Computed values

monoclinic K2N2Cl [No. 12] by SCAN -> average DOS within approximately ±0.2 eV of the Fermi level 0.525 states/eV per atom
monoclinic C4H3BrN2 [No. 14], under an applied pressure of 1 GPa by r2SCAN+D4 -> average volume per atom 11.4 Å^3/atom; vs measured: C4H3BrN2 (P21/c) at ambient pressure: volume 12.61 Å³/atom (193 K, diffraction)
Fe2Pd2Ni3 [C2/m], +0.8% biaxial strain in the (001) plane by r2SCAN -> magnetic moment per atom 1.27 Bohr magnetons per atom
monoclinic vanadium tin selenide (VSn2Se6) [No. 12] by r2SCAN+D3(BJ) -> ΔE_f -0.51 eV per atom
fergusonite LuNbO4 [C2/c] by PBEsol -> harmonic mean of the directional hole effective masses 1.737 m_e, G_H 68.00 GPa, VRH-averaged elastic modulus E 179.1 GPa, VRH Poisson's ratio 0.317, longitudinal wave speed c_L in a polycrystal 5.683 km s⁻¹
orthorhombic copper nickel tin selenide (CuNiSnSe4) [No. 74] by r2SCAN -> average DOS within approximately ±0.4 eV of the Fermi level 0.399 states/eV per atom
Sc4RhCu2In [R-3m] by PBEsol -> average DOS within approximately ±0.2 eV of the Fermi level 0.660 states/eV per atom
monoclinic C6H9N3Te2 [No. 4] by PET-MAD-S 1.6+D3(BJ) (machine-learned potential) -> G_H 7.45 GPa, VRH-averaged elastic modulus E 18.44 GPa, VRH Poisson's ratio 0.238
monoclinic AsFCl2 [No. 8] by HSE06+D3(BJ) -> computed bandgap energy 4.71 eV
monoclinic ordered Y2Se0.5Te2.5 [No. 12], (010) in-plane biaxial strain of -2.4% by PBEsol -> average volume per atom 31.1 Å^3/atom
triclinic C4H6N4O3Se2 [No. 2], under an applied pressure of 3 GPa by rVV10 -> average volume per atom 10.0 Å^3/atom
Na3NO3Se [R3c] by MACE-MPA-0 (machine-learned potential) -> ΔE_f -1.03 eV per atom
tetragonal strontium lanthanum copper germanide (SrLaCu2Ge12) [No. 139] by AM05 -> average DOS within approximately ±0.4 eV of the Fermi level 0.409 states/eV per atom
orthorhombic Mn2B (dimanganese boride) [No. 70], sheared by +3.6% between the [001] and [100] axes by r2SCAN -> avg. NN distance r_NN 2.094 Å, smallest first-neighbour distance of manganese 2.104 Å, longest center-to-vertex distance in the Mn coordination polyhedron 2.697 Å
BaAl2Ga2O7 [P63/m], at 4.5 GPa by HSEsol -> CBM effective mass 0.39 m_e
tetragonal intermetallic Nb6MoPd [No. 139], (110) in-plane biaxial strain of -1.5% by PBEsol -> average DOS within approximately ±0.2 eV of the Fermi level 0.772 states/eV per atom, total energy per atom referenced to zero strain 6.930 meV/atom, average in-plane stress (σ_xx + σ_yy)/2 (tensile > 0) -4.129 GPa
hexagonal MoAs (molybdenum monoarsenide) [No. 194] by PBEsol -> bulk modulus 201 GPa
rhombohedral intermetallic Ti2Co3Al [No. 166] by SevenNet-l3i5 (machine-learned potential) (remark: without LO-TO splitting) -> highest-frequency Γ mode without LO–TO splitting 508 1/cm
tetragonal Ba2Zn2As2O [No. 139] by MS-PBEl -> average DOS within approximately ±0.2 eV of the Fermi level 0.220 states/eV per atom
La2YIn3S6 [C2/m] by HSE12 -> computed direct band gap 2.465 eV
triclinic C36H22Br3N10 [No. 2] by HISS -> magnetic moment per atom 0.01 Bohr magnetons per atom
PoBiBr [P3m1], +2% uniaxial strain along [11-20] by HSE06+D3 -> average transverse strain -0.569 %
thortveitite-type zinc pyrovanadate, sheared by +5.4% between the [010] and [100] axes by HSE06 -> computed direct band gap 4.095 eV, harmonic mean of the directional hole effective masses 1.869 m_e, total energy per atom referenced to zero strain -7.865 meV/atom, shearing stress -0.716 GPa
NaAlS2 [R-3m], on the lattice of AgAlS2 by HSE06 -> CBM effective mass 0.31 m_e
VTaSi [I4/mmm], on the lattice of ZrTaSi by r2SCAN -> avg. NN distance r_NN 2.742 Å, average of the 5 shortest interatomic distances from the V site 2.755 Å
trigonal InSiTe3 [No. 162] by HSE06+D3(BJ) -> strong-absorption edge at α = 10 × 10⁴ cm⁻¹ 1.847 eV, reflectance R at λ = 589 nm 37.27 %, refractive index at 589 nm 3.905, k (589 nm) 0.917, refractive index at 193 nm 1.716, k (193 nm) 2.601
monoclinic Cu2HgSiSeTe3 [No. 8], (100) in-plane biaxial strain of +3% by MACE-MPA-0 (machine-learned potential) -> total energy per atom referenced to zero strain 13.44 meV/atom, average in-plane stress (σ_xx + σ_yy)/2 (tensile > 0) 2.486 GPa
tetragonal intermetallic Rh4CoAl5 [No. 123] by PBEsol -> lowest zone-centre optic mode frequency (negative when imaginary) 82.30 1/cm
InY2Al4N7 [R3m] by WC -> computed bandgap energy 1.47 eV
trigonal VW3Se5Te3 [No. 156] by r2SCAN+rVV10 -> average volume per atom 22.6 Å^3/atom
rock-salt scandium phosphide by PET-OMAD-S (machine-learned potential) -> average volume per atom 18.0 Å^3/atom; vs measured: volume 18.74 Å³/atom (diffraction)
2H-tantalum disulfide by r2SCAN+rVV10 -> ΔE_f -1.26 eV per atom; vs measured: formation enthalpy -354 kJ/mol (powder, Kubaschewski's thermochemical tables)